Mg2TiGeO6 [R3]; MACE-MPA-0 (machine-learned potential) (remark: without LO-TO splitting); highest optical phonon frequency at Γ 684 cm-1
Mo6C5 [C2/m]; PBEsol; formation enthalpy 0.0 eV/atom
B2AlP2As [P3m1], +2.4% strain applied along the [0001] axis; TPSS; energy difference ΔE with respect to the unstrained lattice 7.331 meV/atom; uniaxial stress (+ tensile, − compressive) 6.367 GPa
stishovite (SiO2); PBE+D2; calculated minimum direct energy gap 5.415 eV [measured: optical gap 8.75 eV (single crystal, 290 K, optical absorption threshold)]
α-Si3N4 [P31c]; PBE; cell volume per atom 11 Å3/atom [measured: volume 10.49 Å³/atom (diffraction)]
ZnBe2N2 [P-3m1]; PBEsol; lowest ω_opt(Γ) (< 0 if imaginary) 118.5 cm-1; one-third of the trace of the high-frequency dielectric tensor 6.033; directionally averaged long-wavelength refractive index 2.456; signed birefringence (nε − nω) 0.248
SnPtS4 [P-3m1]; LDA (remark: without LO-TO splitting); highest optical phonon frequency at Γ 349 cm-1
Ca2CuO2Br2, two-dimensional (2D) nanosheet; PBEsol (remark: without LO-TO splitting); highest optical phonon frequency at Γ 631 cm-1